First-principles data

Hg4SeTe3 [R3m], -1.5% biaxial strain in the (0001) plane by PBEsol => strain normal to the (0001) plane 1.262 %
tetragonal SrCoNO₂ [P4/mmm, #123] by PET-OMat-S (machine-learned potential) (remark: without LO-TO splitting) => top optical phonon 464 cm-1
rhombohedral CaHgI₃ [R3c, #161] by PBEsol => density of states within about 0.2 eV of the Fermi level 0.473 states/eV per atom
rhombohedral ZrSn₃S₈ [R-3m, #166] by PBE (remark: without LO-TO splitting) => top optical phonon 316 cm-1
Sn2SSe [R-3m], -1% biaxial strain in the (10-10) plane by LDA => energy relative to the unstrained cell 1.343 meV/atom, mean in-plane stress, positive in tension -0.833 GPa
orthorhombic Au₃Ag₃Sn₂ [Amm2, #38], -2.4% biaxial strain in the (001) plane by LDA => mean in-plane stress, positive in tension -2.382 GPa
InGa2AlSe6 [R3], +0.8% biaxial strain in the (0001) plane by PBEsol => energy relative to the unstrained cell 1.207 meV/atom, mean in-plane stress, positive in tension 1.150 GPa
hexagonal close-packed Ru, -1.6% biaxial strain in the (10-10) plane by PBE => volume 13.5 Å³/atom; vs experimental value: unstrained Ru (P63/mmc): volume = 13.57 Å³/atom (diffraction)